Compound, Space group, Case, lab value, Theory, Remark, Result
hcp nickel, P63/mmc, -, "Ni (phase not stated): band gap = 0 eV (a metal, no gap)", SCAN, -, calculated band gap 0.00 eV
Ga7Te10, R32, -1.2% [1-100] uniaxial strain, unstrained Ga7Te10 (R32): volume = 31.10 Å³/atom (diffraction), PBEsol, -, volume 30.5 Å³/atom
SnO2, P3221, at 8 GPa, "SnO2 (tetragonal, P42/mnm) at ambient pressure: band gap = 3.6 eV", HSE06@PBE, -, calculated smallest direct gap 2.482 eV
Sr3Ni2O5, Immm, -2.4% biaxial strain in the (100) plane, -, PBE+U, doubtful, density of states within about 0.2 eV of the Fermi level 0.230 states/eV per atom; spin polarisation near the Fermi level 13.07 %
InAlNSb, P3m1, -, -, RPBE, -, density of states within about 0.2 eV of the Fermi level 0.209 states/eV per atom
shandite Co3Sn2S2, -, magnetic moments reversed on every other (0001) plane, "Co3Sn2S2 (rhombohedral shandite, R-3m): ordered moment = 0.28 μB (single crystal, for Co, 8 K, elastic neutron scattering)", PBE, -, density of states within about 0.4 eV of the Fermi level 0.531 states/eV per atom; largest spin moment on one atom 0.253 μB
AlTaSe2Te2, -, "2D sheet, uniaxially strained by +3% along a shortest lattice vector, transverse dimensions unchanged", -, PBE, doubtful, electron affinity 4.71 eV
TiTaCo6, P4/mmm, -, -, PBE, doubtful: it includes the strain energy of another functional's geometry, energy of formation -0.21 eV/atom
MgCd, Pm-3m, -, -, r²SCAN+rVV10, -, density of states within about 0.2 eV of the Fermi level 0.307 states/eV per atom
Ge2VSbTe5, P3m1, "biaxial ε_∥ = +0.8%, (0001) plane", -, r²SCAN, -, net moment 0.24 μB/atom
AgInClBr, Amm2, -1.5% [100] uniaxial strain, -, rev-vdW-DF2, -, longest distance from Ag to its first shell of neighbours 2.850 Å
In2PAs, P-4m2, +2.25% biaxial strain in the (001) plane, -, PBEsol, -, lattice constant a 4.318 Å; lattice constant c 5.818 Å; density 5.135 g/cm³; mean distance to the nearest neighbour 2.590 Å; shortest distance from P to its first shell of neighbours 2.576 Å; longest distance from P to its first shell of neighbours 2.576 Å